Simulation summary

| Formula | Space group | Case | experimental value | Functional | Remark | Result |
|---|---|---|---|---|---|---|
| CSi5 | I-4m2 | - | - | GGA-PBEsol | - | computed electronic band gap 0.00 eV |
| orthorhombic In3BP4 | Pmm2 | lattice parameters set to Ga3BP4 values | - | BEEF-vdW | doubtful: the gap is so narrow that the bands may be crossed or inverted | computed minimum direct band gap 0.250 eV |
| orthorhombic RuSi | Pnma | lattice parameters set to PtSi values | - | LDA | - | D(E) averaged from about 0.2 eV below to about 0.2 eV above E_F 0.926 states/eV per atom |
| orthorhombic YLuAt6 | Amm2 | - | - | r2SCAN+D3(BJ) | - | m_h* (harmonic average over directions) 0.956 m_e; max. Γ phonon freq. (computed cell) 163.8 1/cm; alloy formation enthalpy from the Cmcm parent compounds LuAt3 and YAt3 0.890 meV per atom |
| cubic CaF2 | - | +1.5% [110] uniaxial strain, lateral dimensions fixed | unstrained CaF2 (fluorite, Fm-3m): smallest direct gap 11.7 eV (single crystal, Γ15-Γ1 interband transition, above exciton peak, reflection spectra) | HSE06 | - | computed minimum direct band gap 9.585 eV |
| monoclinic CaZrSb2 | Cm | - | - | SG4 | - | D(E) averaged from about 0.4 eV below to about 0.4 eV above E_F 0.361 states/eV per atom |
| Li2PbTe3 | Imm2 | - | - | PET-OMat-S (machine-learned potential) | - | ΔE_f -0.50 eV/atom |
| hexagonal YAgO2 | P63/mmc | - | - | SOGGA11-X | - | computed electronic band gap 5.91 eV |
| hexagonal Ni3Ge | P63/mmc | - | - | r²SCAN | - | D(E) averaged from about 0.2 eV below to about 0.2 eV above E_F 0.665 states/eV per atom |
| tetragonal SrNbO3 | P4/mbm | - | - | SevenNet-0 (machine-learned potential) | - | ΔE_f -2.79 eV/atom |
| tetragonal BaYNi2Si2 | P4mm | - | - | HSE06 | doubtful: it relaxed to a cell whose proportions differ from the given one's by over 8%; without LO-TO splitting | ω_max(Γ) 334 1/cm |
| tetragonal In2SnSe | I-42d | - | - | GGA-PBEsol | - | average volume per atom 32.6 Å3/atom |
| orthorhombic Y2AlSi2 | Immm | - | - | GGA-PBEsol | - | ΔE_f -0.80 eV/atom |
| cubic ZnO | F-43m | - | band gap 3.27 eV (zinc blende) | PBEsol+D3 | - | computed electronic band gap 0.60 eV |
| cubic LaNi2 | Fd-3m | lattice parameters set to LaRh2 values | - | GGA-PBEsol | without LO-TO splitting | ω_max(Γ) 135 1/cm |
| PtS | P42/m | -4.5% uniaxial strain along [110] | - | GGA-PBEsol | - | softest optical mode frequency at q = 0 (negative if unstable) 71.46 1/cm |
| trigonal Ga3AlN2As2 | P3m1 | - | - | HSE06 | - | softest optical mode frequency at q = 0 (negative if unstable) 51.17 1/cm |
| tetragonal TiAg2 | P4/nmm | - | - | optB88-vdW | doubtful | D(E) averaged from about 0.2 eV below to about 0.2 eV above E_F 0.492 states/eV per atom |
| cubic Cs2RbInF6 | Fm-3m | - | - | r²SCAN | without LO-TO splitting | ω_max(Γ) 508 1/cm |
| cubic LaC | I-43m | - | - | r²SCAN | - | average volume per atom 29.5 Å3/atom |
| tetragonal TaNb2Mo3 | P4/mmm | - | - | HSE06 | - | softest optical mode frequency at q = 0 (negative if unstable) 66.24 1/cm |
| monoclinic Y4CNS2 | P2/m | - | - | OFR2 | - | average volume per atom 17.9 Å3/atom |
| hexagonal SrPtCu4 | P-6m2 | - | - | GGA-PBEsol | - | softest optical mode frequency at q = 0 (negative if unstable) 78.08 1/cm; phonon-limited basal-plane resistivity at 300 K 9.829 μΩ·cm; c-axis electron-phonon resistivity at 300 K 8.660 μΩ·cm; electron-phonon coupling constant λ 0.150; electron mean free path at 300 K 20.94 nm |
| orthorhombic CaIn2O4 | Cmcm | (100) plane strained biaxially by +1.5% | - | r2SCANh | - | average volume per atom 12.8 Å3/atom |
| rhombohedral Hf2In2N | R-3m | under an applied pressure of 8 GPa | - | GGA-PBEsol | without LO-TO splitting | ω_max(Γ) 580 1/cm |
| zinc-blende AlAs | F-43m | - | microindentation hardness 5 GPa (sphalerite, 50 g load), longitudinal speed of sound 5.7 km/s (approximate, derived from GaAs/AlAs superlattice line frequencies with elastic model, along growth axis, Raman folded acoustic phonons), Debye temperature 417 K (sphalerite) | PET-OMAD-S (machine-learned potential) | - | empirical Vickers hardness estimate 5.528 GPa; speed of sound (longitudinal, polycrystalline) 5.612 km s⁻¹; isotropic aggregate V_S 3.148 km s⁻¹; Debye characteristic temperature from elastic data 367.3 K |
| D019 Ni3Sn | - | +2.4% [1-100] uniaxial strain | unstrained Ni3Sn (P63/mmc): band gap 0 eV (metallic, no gap) | r2SCAN+SOC | - | computed electronic band gap 0.00 eV |
| orthorhombic B4PAs2Sb | Pmm2 | (100) plane strained biaxially by -0.5% | - | SCAN+rVV10 | - | ΔE vs. the undeformed cell 0.844 meV per atom; average in-plane normal stress (+ tensile, − compressive) -1.858 GPa |
| monoclinic PbTa2O6 | C2/m | - | - | r2SCAN+rVV10 | - | ΔE_f -2.75 eV/atom |
| tetragonal InAlP2 | I-42d | - | - | GFN1-xTB (tight binding) | - | average volume per atom 23.7 Å3/atom |
| rhombohedral Cd4HgTe5 | R3m | - | - | Stillinger-Weber (force field) | - | bulk elastic modulus 43 GPa |
| rhombohedral Sc2CF2 | R-3m | - | - | mBJ | - | computed minimum direct band gap 2.488 eV |